Computed values

According to DFT (LDA), Cs3Bi2AsF18 (P-3) has an average volume per atom of 16.1 Å³ per atom.
According to DFT (PBEsol), In3AlN4 (P6_3mc) has an average volume per atom of 14.1 Å³ per atom.
According to DFT (PBE), Zr3HfSi4S4 (I4mm) has an average volume per atom of 17.1 Å³ per atom.
According to PET-OMat-S (machine-learned potential), K2PtH4 (I4/mmm) has an average volume per atom of 18.7 Å³ per atom.
At the SevenNet-0 (machine-learned potential) level, BiNaSSe (Pmn2_1) shows an average volume per atom of 25.3 Å³ per atom.
According to DFT (PBEsol), InTe (Fm-3m) has an average volume per atom of 29.0 Å³ per atom. When InTe (Fm-3m) is measured, the volume is 29.22 Å³/atom (diffraction).
At the SevenNet-l3i5 (machine-learned potential) level, wurtzite AlAs shows an average volume per atom of 23.5 Å³ per atom. Measurements on AlAs (F-43m) find a volume of 22.67 Å³/atom (diffraction).
According to DFT (PBE), Zn3MgO4 (Amm2) has an average volume per atom of 12.9 Å³ per atom.
According to RPBE, ZnCd2Te3 (Imm2) has an average volume per atom of 35.8 Å³ per atom.
According to EAM (force field), Ag3Ni (P4/mmm) has an average volume per atom of 15.9 Å³ per atom.
According to DFT (PBEsol), CrAgSTe (Cm) has an average volume per atom of 21.3 Å³ per atom.
According to SevenNet-0 (machine-learned potential), Hf2CN (P4/mmm) has an average volume per atom of 12.1 Å³ per atom.
According to DFT (LDA), Na2InAgH4O4 (I-42m) (remark: doubtful: it relaxed to a cell whose proportions differ from the given one's by over 8%) has an average volume per atom of 10.6 Å³ per atom.
At the DFT (PBE) level, Pd4NaKO6 (R3m) shows an average volume per atom of 16.4 Å³ per atom.
At the DFT (r2SCAN) level, SnSi9 (Cm) shows an average volume per atom of 21.4 Å³ per atom.
According to PET-OMat-S (machine-learned potential), PtNiSi2 (Pmn21) has an average volume per atom of 13.8 Å³ per atom.